Calculated properties

BaTiAs2O8 (space group P-3), biaxially strained by +3% in the (0001) plane; DFT-HSE06; unit cell dimension a 5.296 Å; unit-cell edge length c 7.491 Å; mass per unit volume 4.226 g/cm3; mean distance to the closest neighbouring atom 1.812 Å; d_min(O–first shell) 1.658 Å; maximum first-shell bond length around oxygen 1.936 Å
Li8Ag (space group I4/mmm); DFT-r2SCAN; unit cell dimension a 8.790 Å; unit-cell edge length c 4.249 Å; mass per unit volume 1.653 g/cm3; mean distance to the closest neighbouring atom 2.813 Å
ordered In0.6Al0.4P0.2Sb0.8 (space group C2), biaxially strained by -1.5% in the (001) plane; DFT-HSE06; unit cell dimension a 13.67 Å; unit-cell parameter b 6.157 Å; unit-cell edge length c 9.883 Å; mass per unit volume 5.095 g/cm3; mean distance to the closest neighbouring atom 2.574 Å; d_min(Sb–first shell) 2.660 Å
C18H12N4 (space group P-1), at 1 GPa; HSE06+D3; unit cell dimension a 6.298 Å; unit-cell parameter b 7.307 Å; unit-cell edge length c 7.910 Å; mass per unit volume 1.386 g/cm3; mean distance to the closest neighbouring atom 1.139 Å; d_min(H–first shell) 1.080 Å; vs measured: C18H12N4 (P-1): a = 6.389, b = 7.608, c = 8.311 Å (single crystal, 295 K, single-crystal X-ray diffraction, on the paper's own axes)